UH12C8O6 (P-1): calculated and measured properties

Volume. Calculations give 8.85 Å³/atom with r2SCAN+rVV10. Experiment gives 9.39 Å³/atom (298 K, diffraction).